crystal & symmetry & case & measured & functional & remark & result \\
\hline
monoclinic ScMo$_{5}$ & C2/m & under 6 GPa pressure & - & DFT (r2SCAN) & without LO-TO splitting & top zone-centre optical mode 305 1/cm \\
TiOsGa2 & F-43m & - & - & LAK & - & V/N 15 A^3/atom \\
K4PdPtS4 & Cm & - & - & PET-OMAD-S (machine-learned potential) & - & heat of formation -0.9 eV atom⁻¹ \\
triclinic Ag$_{2}$InAlO$_{2}$Se$_{2}$ & P1 & - & - & hybrid DFT (HSE06) & - & V/N 20 A^3/atom \\
half-Heusler TiPtGe & - & biaxially strained by +1.5% in the (110) plane & - & DFT (r2SCAN) & - & calculated direct band gap 1.832 eV \\
orthorhombic VW & Cmme & in the unit cell of TaW & - & DFT (r2SCAN) & - & average nearest-neighbor distance ⟨d$_{NN}$⟩ 2.755 Å; average nearest-neighbor distance at the 14-coordinate V site 2.971 Å \\
L12 CrPt$_{3}$ & - & (110)-plane biaxial strain: +2.25%, cell clamped out of plane & CrPt3 (Pm-3m): net moment 0.63 μB/atom (from the magnetisation, on an annealed alloy) & v2-sregTM & - & net magnetization 0.7 μB per atom \\
Rb2CuAgZn2Se4 & C2/m & -2.4% uniaxial strain along [100] & - & DFT (PBEsol) & - & V/N 26 A^3/atom \\
ZnHgS2 & P3m1 & - & - & WC & - & calculated direct band gap 0.182 eV \\
cubic dicobalt silicide (Co$_{2}$Si) & Fm-3m & biaxially strained by -1% in the (001) plane & - & DFT (PBEsol) & - & lowest q = 0 optical phonon frequency ν$_{opt}$ (minus sign if imaginary) 240.4 1/cm \\
orthorhombic MoNi & Pmma & - & - & HSEsol & without LO-TO splitting & top zone-centre optical mode 261 1/cm \\
monoclinic ZnBr$_{3}$ & C2 & in the unit cell of CdBr$_{3}$ & - & DFT (PBEsol) & - & average nearest-neighbor distance ⟨d$_{NN}$⟩ 2.430 Å; average nearest-neighbor distance at the 4-coordinate Zn site 2.417 Å \\
MnO & Cmc21 & - & MnO (Fm-3m): volume 11.02 Å³/atom (diffraction) & hybrid DFT (HSE06) & doubtful: it relaxed to a cell whose proportions differ from the given one's by over 8% & V/N 13 A^3/atom \\
monoclinic MgZn$_{5}$S$_{4}$Te$_{2}$ & Cm & - & - & r2SCAN+rVV10 & - & V/N 23 A^3/atom \\
orthorhombic Mn$_{2}$SnS$_{4}$ & Cmmm & shear strain of +1.5% between the [010] and [100] directions & - & OFR2 & - & net magnetization 0.0 μB per atom \\
tetragonal RuCuGa & P4/nmm & - & - & LAK & doubtful: it includes the strain energy of another functional's geometry & heat of formation -0.1 eV atom⁻¹ \\
cubic Li$_{2}$PtGa & F-43m & - & - & DFT-LDA & - & density of states N(E) averaged over approximately E$_{F}$ ± 0.2 eV 0.339 states/eV per atom; average electron speed at the Fermi level 8.635 10⁵ m/s \\
rhombohedral Be$_{3}$CdSe$_{2}$Te$_{2}$ & R3m & - & - & DFT (PBEsol) & - & bulk modulus 60 GPa \\
r-boron monosulfide & R-3m & - & - & r2SCAN+rVV10 & - & V/N 14 A^3/atom \\
hexagonal Co$_{5}$In & P-62m & - & - & SevenNet-0 (machine-learned potential) & - & G$_{VRH}$ 40.89 GPa; E$_{VRH}$ 109.5 GPa; stiffness matrix element C11 128.4 GPa; stiffness matrix element C12 74.45 GPa; stiffness matrix element C13 108.9 GPa; stiffness matrix element C33 280.7 GPa \\
tetragonal CsRb$_{2}$KH$_{4}$ & P4/mmm & - & - & PET-OMAD-S (machine-learned potential) & - & bulk modulus 12 GPa \\
BaPdZn2Si & I4mm & - & - & AM05 & - & calculated band-gap energy 0.0 eV \\
cubic Mn$_{3}$Ga & Fm-3m & - & - & DFT (PBEsol) & not the ground state & V/N 11 A^3/atom \\
ScLa2Al2 & Cmmm & - & - & r2SCAN+SOC & doubtful: it includes the strain energy of another functional's geometry & heat of formation -0.2 eV atom⁻¹ \\